Measurements on bulk Ca2ZnN2 (crystalline Ca2ZnN2, I4/mmm) find a band gap of 1.6 eV (powder). Ca2ZnN2(100) (No. 139) (film thickness 3.6 Å) was studied in r²SCAN, where its calculated band gap equals 0.56 eV.
Within EAM (force field), Pt3TiNi2Al9 (R3) is found to have a cell volume per atom of 16.6 Å3/atom.